Simulation summary

- Zn3CdMgO5 (Cm, no. 8): mTASK calculated widest band gap in the vicinity of the Fermi level 2.133 eV, calculated E_LUMO − E_HOMO 2.133 eV
- Ir3RuO8 (R-3, no. 148), neutral vacancy on the iridium sublattice (VIr), 24-atom supercell, referenced to the pure elements: DFT-PBEsol formation energy E_f 2.88 eV
- SnAg2GeTe4 (Fmm2, no. 42), neutral hydrogen in an interstitial position (H_i), 32-atom host supercell: HISS D(E) averaged from about 0.4 eV below to about 0.4 eV above EF 0.141 states/eV per atom
- Sn3PdBa2 (Fmmm, no. 69), neutral vacancy on the barium sublattice (VBa) (next to 4 Pd and 8 Sn), 24-atom supercell, referenced to the pure elements: DFT-PBEsol formation energy E_f 3.46 eV
- half-Heusler IrZrAs (F-43m, no. 216), (110) surface plane, 17.2 Å thin film: DFT-HSE06 E_vac − E_VBM 4.05 eV
- Cu2NiBa (R-3m, no. 166), substitutional iron on the copper site (FeCu), sublattice concentration 1/16: vdW-DF2 (remark: doubtful: it includes the strain energy of another functional's geometry) substitutional energy 0.52 eV
- Pb4SeTeS2 (Cmmm, no. 65): DFT-PBEsol GH 29.70 GPa, polycrystalline Young's modulus (Hill) 75.24 GPa, Hill-averaged Poisson ratio 0.267, longitudinal sound velocity vl (polycrystalline) 3.402 km/s, polycrystalline transverse sound velocity 1.919 km/s, Debye temperature (elastic) 208.5 K
- CuP4 (P21/c, no. 14), (010) surface plane, 7.3 Å thin film: DFT-HSE06 calculated E_gap 0.00 eV
- ZnRu5Ta4 (P4/mmm, no. 123): DFT-HSE06 (remark: doubtful: it includes the strain energy of another functional's geometry) ΔEf -0.53 eV atom⁻¹
- BiAuRb2 (Cmcm, no. 63), substitutional manganese on the gold site (MnAu), sublattice concentration 1/8: r²SCAN+rVV10 M_tot per cell 4 μ_B, highest spin magnetic moment among all atomic sites 4.153 μ_B
- Co2CuAl3 (P4/mmm): MACE-MPA-0 (machine-learned potential) cell volume per atom 12.0 Å³/atom
- AgC4NH3I (P-1, no. 2): HSE06+D3(BJ) calculated widest band gap in the vicinity of the Fermi level 2.628 eV, calculated E_LUMO − E_HOMO 2.628 eV [measured: optical gap = 2.92 eV (powder, diffuse reflectance)]
- Pt4NiCu5 (C2/m), (100) surface, 13.0 Å film: DFT-PBEsol surface formation energy 2.12 J/m²
- Al3PtTaTi (Amm2, no. 38), substitutional gold on the platinum site (AuPt), sublattice concentration 1/6: WC D(E) averaged from about 0.4 eV below to about 0.4 eV above EF 0.466 states/eV per atom
- antiperovskite ZnFe3C, substitutional gold on the zinc site (AuZn), sublattice concentration 1/8: AM05 (remark: doubtful) M_tot per cell 34.86 μ_B
- Al7ZnBa2 (P-4m2, no. 115), substitutional strontium on the barium site (SrBa), sublattice concentration 1/8: DFT-r2SCAN cell length a 4.521 Å, c 11.34 Å, ⟨d⟩ from the doped site to its 16 NNs 3.530 Å, relative variation of the volume per atom -0.813 %